At the HSE06 level, K2TeBr3Cl3 [Cm] shows a calculated minimum direct band gap of 3.351 eV and an orientationally averaged effective hole mass (harmonic average) of 2.168 m_0.

At the r²SCAN level, HgZn4Se3Te2 [Imm2] shows a calculated minimum direct band gap of 0.819 eV.

According to r²SCAN, CaCdZn3Se5 [Imm2] has a calculated minimum direct band gap of 1.684 eV.

At the HSE06 level, Sr3In2O5Se [P4/mmm] shows a calculated minimum direct band gap of 1.884 eV.

According to GW (G0W0 from HSE06), AlSeH [P1] (constrained to the GaSeH lattice) has a calculated minimum direct band gap of 4.135 eV.

At the PBEsol+D3(BJ) level, SrZn2As2 [P-3m1] shows a calculated minimum direct band gap of 0.283 eV.

At the r²SCAN level, RbKBr2 [Fm-3m] shows a calculated minimum direct band gap of 4.985 eV.

At the r²SCAN level, SrInClBr2 [P21/m] (-2.4% equibiaxial strain in (001)) shows a calculated minimum direct band gap of 3.224 eV.

At the GW (G0W0 from HSE06) level, Al2TeSe4 [I4/m] (uniaxially strained by -2% along [110]) shows a calculated minimum direct band gap of 3.110 eV.

According to PBEsol, AlGa3P2Sb2 [C2] ((100) biaxial strain, ε_∥ = -3%, ε_⊥ = 0) has a calculated minimum direct band gap of 1.179 eV.

At the r²SCAN+D3(BJ) level, 2H-WSe2 (under 0.5 GPa pressure) shows a calculated minimum direct band gap of 1.618 eV. In experiments on WSe2 (2H, P63/mmc) at ambient pressure, the smallest direct gap is 1.71 eV (77 K, A exciton transition energy, exciton binding not added).

According to optB88-vdW, InS [R-3m] (-1% equibiaxial strain in (0001)) has a calculated minimum direct band gap of 0.865 eV. Measurements on unstrained InS (β, orthorhombic) find a smallest direct gap of 2.58 eV.

According to BLYP, Al2NP [P3m1] (+0.5% biaxial strain in the (0001) plane) (remark: doubtful: the gap is so narrow that the bands may be crossed or inverted) has a calculated minimum direct band gap of 0.123 eV.

According to HSE06, ScYO3 [P21/m] has a calculated minimum direct band gap of 4.884 eV.

At the SCAN0 level, tetragonal SrC2 [I4/mmm] (-3% equibiaxial strain in (001)) shows a calculated minimum direct band gap of 4.562 eV.

According to ωB97X, LiLa2CuO2Se2 [P-4m2] has a calculated minimum direct band gap of 7.933 eV.

According to HSE06, Ga2AlB2N5 [R3m] has a calculated minimum direct band gap of 4.620 eV and an orientationally averaged effective hole mass (harmonic average) of 0.590 m_0.

At the evGW0@PBEsol level, 1T-HfS2 [P-3m1] shows a calculated minimum direct band gap of 3.140 eV.

According to RS-DDH, Sr4SnPbO8 [C2/m] has a calculated minimum direct band gap of 4.283 eV.

According to rev-vdW-DF2, Ca2V2O7 [P-1] (uniaxially strained by -1.5% along [010]) has a calculated minimum direct band gap of 2.861 eV. Experiment gives unstrained Ca2V2O7 (P-1) a band gap of 2.67 eV (powder, UV-visible absorption edge).

According to HSE06, MgZnO2 [P4/mmm] (at 5 GPa) has a calculated minimum direct band gap of 4.802 eV. Measurements on MgZnO2 (alloy, P63mc) find a band gap of 4.5 eV (film).

According to HSE06, NaMgP [P4/nmm] has a calculated minimum direct band gap of 2.489 eV.

At the HSE06 level, Mg2BeO3 [Cc] shows a calculated minimum direct band gap of 5.925 eV.

At the HSE06 level, MoSeTe [R3m] (-3% equibiaxial strain in (0001)) shows a calculated minimum direct band gap of 1.870 eV.

At the SCAN level, LuScIn2N4 [Cmmm] shows a calculated minimum direct band gap of 0.641 eV.

At the LDA (VWN) level, Cs2AuAs [Cmcm] (+1.5% equibiaxial strain in (001)) shows a calculated minimum direct band gap of 0.869 eV.

According to GLLB-SC, BaSrZnSb2 [Cmc21] has a calculated minimum direct band gap of 0.867 eV.

According to r²SCAN+SOC, Li3MoO3F3 [R3] (-1% equibiaxial strain in (0001)) has a calculated minimum direct band gap of 4.581 eV.

According to MN12-SX, Rb5LiSOTe [P4mm] has a calculated minimum direct band gap of 1.318 eV.

According to HSE06, Lu2S2Te [P-3m1] has a calculated minimum direct band gap of 3.121 eV.

According to HSE06, Mg2SnPbS2Se2 [Cm] (uniaxially strained by +1% along [001]) has a calculated minimum direct band gap of 1.949 eV.

At the HSE06 level, pyrite-type PtN2 shows a calculated minimum direct band gap of 2.913 eV.